Simulation summary

Within rev-vdW-DF2, HSBr (space group P2$_{1}$, monoclinic) is found to have a density of 3.01 g/cm³ and an energy above competing phases of 95 meV/atom.

NiIn$_{2}$GaO$_{6}$ (space group Amm2, orthorhombic) was studied in r2SCAN+U, where its largest atomic moment equals 1.16 μB, its magnetisation equals 0.00 T and its lead of parallel spins over the best other order equals -80.9 meV per magnetic atom.

Pb$_{2}$Bi$_{2}$Te$_{5}$ (space group P$\bar{3}$m1, trigonal) was studied in r2SCAN+rVV10, where its volume equals 35.2 Å³/atom.

CsBaBr$_{3}$ (space group Cmcm, orthorhombic) was studied in r²SCAN, where its density equals 4.00 g/cm³, its energy above competing phases equals 54 meV/atom and its cohesive energy equals 3.64 eV/atom. Measurements on CsBaBr3 (phase not stated) find a density of 3.8 g/cm³ (single crystal, Eu-doped).

Ba2NBr (space group R-3m) was studied in HSE06, where its computed band gap equals 1.96 eV.

Within r²SCAN, FeS (space group Pnnm) is found to have a computed band gap of 0.00 eV. When FeS (P-62c) is measured, the band gap is 0.1 eV (p-type).

MoCo$_{3}$ (space group R$\bar{3}$m, rhombohedral) was studied in r²SCAN, where its volume equals 11.5 Å³/atom. Experiment gives MoCo3 (P63/mmc) a volume of 11.69 Å³/atom (diffraction).

Within r2SCAN+D4, Li$_{3}$BiSeI$_{4}$ (space group P$\bar{3}$m1, trigonal) is found to have an energy of formation of -1.05 eV/atom.

Within r2SCAN+rVV10, Cs$_{2}$TeAt$_{6}$ (space group Fm$\bar{3}$m, cubic) is found to have a density of 6.43 g/cm³ and an energy above competing phases of -42 meV/atom.

RbAg (space group Fm$\bar{3}$m, cubic) was studied in r2SCAN+rVV10, where its volume equals 45.0 Å³/atom.

Within r²SCAN, BaZnGe (space group P4/nmm, tetragonal) is found to have an energy of formation of -0.54 eV/atom.

CaLuAlO$_{4}$ (space group P4/nmm, tetragonal) was studied in TASK, where its computed excess of the least direct gap over the band gap in TASK equals 0.23 eV.

Within HSEsol, SrCuScS$_{3}$ (space group Cmcm, orthorhombic) is found to have a computed band gap of 1.79 eV. Measurements on it find a band gap of 2.24 eV (powder, diffuse reflectance).

InIr$_{3}$S$_{5}$ (space group Pmn2$_{1}$, orthorhombic) was studied in HSE06, where its computed band gap equals 0.49 eV.

PrHfAs (space group P4/nmm, tetragonal) was studied in r2SCAN+rVV10, where its energy of formation equals -1.05 eV/atom.

Within HSE06, PdSe$_{4}$Cl$_{2}$ (space group I4mm, tetragonal) is found to have a computed band gap of 0.88 eV.

Tb$_{3}$Pd$_{3}$Sb$_{4}$ (space group I$\bar{4}$3d, cubic) was studied in r²SCAN, where its density equals 9.12 g/cm³ and its states at Fermi level equals 0.702 per eV per atom.

CsTl$_{2}$Cl$_{6}$ (space group F$\bar{4}$3m, cubic) was studied in r²SCAN, where its density equals 4.67 g/cm³, its energy above competing phases equals 157 meV/atom, its cohesive energy equals 2.53 eV/atom and its states at Fermi level equals 0.75 per eV per atom.

MnCl$_{3}$ (manganese(III) chloride) (space group R$\bar{3}$c, rhombohedral) was studied in r2SCAN+rVV10, where its net moment equals 1.00 μB/atom.

Within r²SCAN, MgMn$_{6}$Si$_{6}$ (space group P6/mmm, hexagonal) is found to have a largest atomic moment of 2.26 μB, a magnetisation of 0.00 T, a size of the spin polarisation at Fermi level of 0.0 % and a lead of parallel spins over the best other order of -8.9 meV per magnetic atom.

Rb$_{2}$CuP$_{3}$S$_{9}$ (space group P2$_{1}$, monoclinic) was studied in HSEsol, where its energy of formation equals -0.64 eV/atom.

Within r²SCAN, K$_{2}$PbO$_{3}$ (potassium plumbate) (space group Pnma, orthorhombic) (remark: the crystal is unstable) is found to have an energy to give off O2 of 2.15 eV per molecule.

Within PBE, BaH2B2O5 (space group Cm) is found to have a net moment of 0.00 μB/atom.

cesium bisulfate (space group P1) was studied in r²SCAN, where its net moment equals 0.00 μB/atom.

Within r2SCAN+U, Li$_{4}$Mo$_{5}$O$_{10}$ (space group P$\bar{1}$, triclinic) is found to have a density of 5.40 g/cm³ and an energy above competing phases of 44 meV/atom.

CaTi$_{2}$B$_{6}$ (space group P6/mmm, hexagonal) was studied in PBE, where its bulk modulus equals 196 GPa.

Within r²SCAN, Cs3Fe4(PO4)4 (space group P1) is found to have a density of 3.56 g/cm³, a cohesive energy of 5.10 eV/atom and a states at Fermi level of 0.477 per eV per atom.

FeN (space group P63mc) was studied in r²SCAN, where its energy of formation equals -0.12 eV/atom.

TiPtSi (space group F-43m) was studied in r²SCAN, where its volume equals 16.8 Å³/atom.

Within PBE, CsFe2O3F (space group P6322) is found to have an energy of formation of -1.66 eV/atom.

Na$_{2}$LuBiO$_{4}$ (space group I$\bar{4}$m2, tetragonal) was studied in HSE06, where its computed least direct gap equals 2.59 eV, its density equals 7.39 g/cm³ and its energy above competing phases equals 56 meV/atom.

Within r2SCAN+U, Cs$_{2}$Co$_{2}$O$_{5}$ (space group P6$_{3}$, hexagonal) is found to have a net moment of 0.00 μB/atom.